Calculated properties

[PBEsol] ordered SrGa1.5Al0.5 in No. 187: orientationally averaged unscreened plasma frequency = 3.721 eV, unscreened plasma energy in the basal plane = 4.142 eV, bare c-axis plasma frequency ωp,c = 2.686 eV, ⟨ρλ⟩ (orientational average) = 19.79 10⁻¹⁶ Ω m², in-plane ρ0 × λ (⊥ c) = 16.38 10⁻¹⁶ Ω m², ρ0λ along c = 33.91 10⁻¹⁶ Ω m²
[HSE03] Ni8Sn in No. 139, (001)-plane biaxial strain: +3% (remark: doubtful: the cell isn't fully relaxed): net magnetization = 0.7 μ_B/atom
[r2SCAN] TaNbGe in No. 69: cell volume per atom = 17 A^3/atom
[r2SCAN+SOC] HfMg in No. 129, using the HfCd cell parameters (remark: doubtful): Fermi velocity averaged over the Fermi surface = 4.151 10⁵ m/s
[HSE06] Li2CdSiSeTe3 in No. 8: cell volume per atom = 29 A^3/atom
[PBEsol] Mg3Si2 in No. 127: density of states within about 0.2 eV of the Fermi energy = 0.275 states/eV per atom
[MN12-SX] Cs2PtF4Cl2 in No. 139, -2% [001] uniaxial strain: theoretical electronic band gap = 3.8 eV
[PBEsol] AlPd2Cu in No. 225: theoretical electronic band gap = 0.0 eV
[LDA] CoInSb in No. 216: cell volume per atom = 18 A^3/atom
[SevenNet-l3i5 (machine-learned potential)] ZnScAlSSe3 in P1: lowest q = 0 optical phonon frequency ν_opt (minus sign if imaginary) = 63.80 1/cm
[SCAN+rVV10] In2AlAs2Sb in No. 156: cell volume per atom = 28 A^3/atom
[PBEsol] YAu2Ge2 in No. 139, under an applied pressure of 9 GPa (remark: without LO-TO splitting): highest optical phonon frequency at Γ = 331 1/cm
[PET-OMAD-S (machine-learned potential)] Cd3Zn3S2Te4 in Cm: lowest q = 0 optical phonon frequency ν_opt (minus sign if imaginary) = 21.25 1/cm
[PBEsol] MgZnCdSe3 in No. 4: εs = 9
[r2SCAN] AlN in No. 225, (001)-plane biaxial strain: +0.5%: cell volume per atom = 8 A^3/atom; vs lab value: unstrained AlN (P63mc): volume = 10.43 Å³/atom (diffraction)
[HSE06] cinnabar-type HgSe: theoretical electronic band gap = 2.1 eV; vs lab value: HgSe (F-43m): band gap = 0.0 eV (zero-gap material)